DFT results

Calculations on LuTaO4 (lutetium tantalate) (Cmmm) with r2SCAN yield a mean atomic volume of 13 Å³/atom. When LuTaO4 (P2/c) is measured, the volume is 11.92 Å³/atom (diffraction).
With PBE, we obtain for Ag3In3SnSb (Pm) a mean atomic volume of 25 Å³/atom.